formula; symmetry; case; method; remark; result; lab value
copper lanthanum telluride CuLaTe2; R-3m; -; r²SCAN; -; formation energy -0.95 eV/atom; -
ScAlO3; R3c; -; SCAN; doubtful; mean electron effective mass 2.69 m_e; -
GaSb; P4/mmm; on the lattice of AlSb; GGA-PBE; without LO-TO splitting; highest zone-center phonon frequency 113 cm-1; unstrained GaSb (zinc blende, F-43m): highest zone-centre phonon = 225.6 cm⁻¹ (Raman scattering)
L1₀-ordered AuAg; -; -; SCAN; -; theoretical band gap 0.00 eV; -
NaTiNBr; R3m; biaxially strained by +2% in the (11-20) plane; GGA-PBEsol; -; "density of states within about 0.2 eV of the Fermi level 0.381 states/eV per atom; mean Fermi velocity 1.777 10⁵ m/s; spin polarisation near the Fermi level 39.75 %; largest spin moment on one atom 0.732 μB; energy relative to the unstrained cell 5.634 meV/atom; mean in-plane stress, positive in tension 2.890 GPa"; -
stannite Cu2HgGeS4; -; biaxially strained by +2.25% in the (001) plane; revTPSS; -; theoretical band gap 0.00 eV; unstrained Cu2HgGeS4 (high-temperature orthorhombic, Pmn21): band gap = 1.6 eV
LuScO2Cl2; P4mm; -; DFT-LDA; -; mean electron effective mass 1.79 m_e; -
ordered Sc0.2In0.4Al0.4N; R3m; -; MS2; -; hole mass (harmonic mean over directions) 0.776 m_e; -
Ga2AlN3; P63mc; +3.38% shear strain between [0001] and [11-20]; GGA-PBEsol; -; static dielectric constant 9.8; -
Tl6AsSbO6; Cm; at 3 GPa; HSE06@PBE; -; theoretical smallest direct gap 1.954 eV; -
ordered Ba0.5Sr0.5ZrO3; P4/mmm; -; PBE0; -; theoretical band gap 5.47 eV; -
ordered ScIn0.5Ga0.5O3; R3; biaxially strained by +1.5% in the (0001) plane; r²SCAN; doubtful; hole mass (harmonic mean over directions) 2.430 m_e; -
GeSi3; Pmn21; +3% biaxial strain in the (010) plane; GFN1-xTB (tight binding); without LO-TO splitting; highest zone-center phonon frequency 404 cm-1; Si0.75Ge0.25 (diamond-type random alloy, Fd-3m): highest zone-centre phonon = 502 cm⁻¹ (film, 300 K, Raman scattering)
cobalt nickel silicide Co3Ni2Si10; Immm; biaxially strained by -1.5% in the (001) plane; GGA-PBEsol; -; "longest distance from Co to its first shell of neighbours 2.301 Å; strain normal to the (001) plane 1.134 %"; -
Fe-Ir-Pd compound Fe2IrPd; P4/mmm; -; GGA-PBE; -; net magnetic moment 0.00 μB/atom; -
alumina; R-3; applied [1-100]–[0001] shear of +1.5%; B3LYP; -; theoretical band gap 8.09 eV; unstrained Al2O3 (phase not stated): band gap = 9.0 eV (approximate)
CuAu-ordered GaAlAs2; P-4m2; -; GGA-PBEsol; -; theoretical band gap 0.99 eV; -
nickel manganese telluride NiMn2Te4; Fd-3m; -; GGA-PBE; doubtful; volume 24.6 Å³/atom; -
Zr3SnO8; Immm; -; MACE-MPA-0 (machine-learned potential); -; formation energy -3.04 eV/atom; -
iron telluride; -; 2D form; HSE03; -; theoretical band gap 0.00 eV; -
ordered Sc0.25Ga0.25Al0.5N; Cm; -; GGA-PBEsol; -; "shortest distance from Sc to its first shell of neighbours 2.014 Å; longest distance from Sc to its first shell of neighbours 2.086 Å"; -
calcium zinc oxide CaZn3O4; C2/m; -; GGA-PBEsol; doubtful: it includes the strain energy of another functional's geometry; formation energy -1.88 eV/atom; -
Ti-Co-Ni-Cu compound Ti4CoNiCu2; P4mm; biaxially strained by +3.6% in the (110) plane; SevenNet-l3i5 (machine-learned potential); -; "energy relative to the unstrained cell 30.34 meV/atom; mean in-plane stress, positive in tension 8.901 GPa"; -
ordered Zr0.5Ti0.5Ge; Pmmn; -; GGA-PBEsol; -; formation energy -0.61 eV/atom; -
zinc-blende Si0.5Ge0.5; -; -; GGA-PBEsol; -; energy relative to the Cm structure 5.83 meV/atom; -
antifluorite magnesium stannide; Fm-3m; -; GGA-PBE; -; formation energy -0.18 eV/atom; formation enthalpy = -76.57 kJ/mol (antifluorite, 300 K)
La2CdMnO6; R-3; -; PBE+U; -; largest spin moment on one atom 3.100 μB; -
Pt3SSe5; P3m1; biaxially strained by +3% in the (0001) plane; DFT-LDA; -; "density of states within about 0.2 eV of the Fermi level 0.229 states/eV per atom; energy relative to the unstrained cell 17.27 meV/atom; mean in-plane stress, positive in tension 4.942 GPa"; -
ordered AlTe0.5Se0.25S0.25; P3m1; -; PBE+D3(BJ); -; theoretical smallest direct gap 1.194 eV; -
manganese niobate; P42/mnm; -; SevenNet-l3i5 (machine-learned potential); -; lowest optical phonon at the zone centre (negative if imaginary) -83.92 cm⁻¹; -
Al3P2As; Imm2; constrained to the Ga3P2As lattice; GGA-PBEsol; -; hole mass (harmonic mean over directions) 0.352 m_e; -
CoAu6Si; P4/mmm; on the lattice of CoPd6Si; GGA-PBE; -; "density of states within about 0.4 eV of the Fermi level 0.650 states/eV per atom; largest spin moment on one atom 1.378 μB"; -